First-principles data

rigid-ion Morse (force field) predicts that GeSiO$_{4}$ (P6$_{3}$) (remark: doubtful) has a V/N of 18.9 Å3/atom. PET-OMAD-S (machine-learned potential) predicts that Sn2Si4C5Ge (Pm) (+2.4% uniaxial strain along [100]) has a V/N of 13.4 Å3/atom. MACE-MPA-0 (machine-learned potential) gives LaLuS3 (C2/m) a V/N of 24.8 Å3/atom. PET-OMat-S (machine-learned potential) predicts that MoCoSi (F$\bar{4}$3m) has a V/N of 14.2 Å3/atom. MACE-MPA-0 (machine-learned potential) predicts that chalcopyrite BeSiN$_{2}$ (I$\bar{4}$2d) (under uniaxial strain of +0.8% in the [001] direction) has a V/N of 8.5 Å3/atom. In experiments on unstrained BeSiN2 (Pna21), the volume is 8.36 Å³/atom (diffraction). DFT-PBEsol predicts that FeCoB (Ima2) (+3% biaxial strain parallel to (001)) has a V/N of 8.9 Å3/atom. PET-OMAD-S (machine-learned potential) predicts that NiAuAg$_{6}$In$_{4}$ (Cm) (-2% biaxial strain parallel to (010)) has a V/N of 17.4 Å3/atom. DFT-PBE gives B2 CoFe (Pm$\bar{3}$m) a V/N of 11.5 Å3/atom. Experimentally, it has a volume of 11.66 Å³/atom (diffraction). Tersoff (force field) gives Ge$_{3}$Si$_{5}$ (Cm) (+3% biaxial strain parallel to (100)) a V/N of 23.0 Å3/atom. DFT-PBEsol gives BaCaPd$_{2}$Si$_{2}$ (Pmm2) a V/N of 23.1 Å3/atom. DFT-PBE gives alpha-NaS (under 1 GPa pressure) a V/N of 22.1 Å3/atom. Experimentally, NaS (R-3m) at ambient pressure has a volume of 26.23 Å³/atom (diffraction). SevenNet-0 (machine-learned potential) predicts that FeCoF$_{4}$ (Cmmm) (under uniaxial strain of -1.6% in the [010] direction) has a V/N of 12.5 Å3/atom. PET-OMAD-S (machine-learned potential) predicts that ZrTi$_{2}$FeNi$_{2}$ (P2$_{1}$/m) (+2% biaxial strain parallel to (001)) has a V/N of 14.2 Å3/atom. DFT-PBE predicts that Pr$_{2}$Ni$_{12}$P$_{7}$ (P$\bar{6}$) has a V/N of 12.8 Å3/atom. DFT-PBEsol predicts that CuZr (Pm-3m) (+2% biaxial strain in the (111) plane) has a V/N of 17.2 Å3/atom. DFT-PBEsol predicts that Te-I (-1% biaxial strain parallel to (0001)) has a V/N of 31.4 Å3/atom. Measurements on unstrained Te (P3121) find a volume of 33.94 Å³/atom (diffraction). DFT-PBE predicts that Fe$_{3}$TeO$_{6}$ (R3) (under uniaxial strain of +0.75% in the [0001] direction) has a V/N of 11.4 Å3/atom. SevenNet-l3i5 (machine-learned potential) gives HfTi4N5 (C2/m) a V/N of 10.1 Å3/atom. DFT-r2SCAN gives SrPbTi2O6 (P4/mmm) (at 3 GPa) a V/N of 11.9 Å3/atom. PET-MAD-S 1.6 (machine-learned potential) gives CaIn (Pm$\bar{3}$m) a V/N of 28.2 Å3/atom. GFN1-xTB (tight binding) predicts that Ga$_{4}$NAs$_{3}$ (Cmmm) (under 8 GPa pressure) has a V/N of 15.8 Å3/atom. PBE+D3(BJ) gives WTaS$_{2}$Se$_{2}$ (P3m1) a V/N of 19.3 Å3/atom. PET-MAD-S 1.6+D3(BJ) (machine-learned potential) gives WSSe (Cm) a V/N of 19.4 Å3/atom. GFN1-xTB (tight binding) gives Al3GaP4 (P-43m) (+0.75% uniaxial strain along [001]) a V/N of 21.8 Å3/atom. DFT-PBEsol gives Li$_{4}$BaN$_{2}$ (I4$_{1}$/amd) (+1% biaxial strain parallel to (110)) a V/N of 14.9 Å3/atom. PET-OMAD-S (machine-learned potential) predicts that HgPbO3 (R32) (+2% biaxial strain in the (0001) plane) has a V/N of 14.7 Å3/atom. DFT-PBEsol predicts that In$_{2}$AlSbAs$_{2}$ (P3m1) has a V/N of 28.4 Å3/atom. DFT (LDA) gives Cu4In3AlO8 (C2/m) a V/N of 12.5 Å3/atom. DFT-PBEsol predicts that Na$_{5}$H$_{7}$Se$_{4}$O$_{18}$ (P$\bar{1}$) has a V/N of 11.9 Å3/atom. In the lab, it shows a volume of 11.94 Å³/atom (diffraction). revPBE gives Hf2Si2PBr (P4mm) a V/N of 18.8 Å3/atom. DFT-PBEsol predicts that In$_{3}$GaTe$_{2}$Se$_{2}$ (F222) (under uniaxial strain of -2% in the [001] direction) has a V/N of 27.0 Å3/atom. SevenNet-l3i5 (machine-learned potential) predicts that Ru$_{11}$Ir (Pmm2) has a V/N of 14.0 Å3/atom.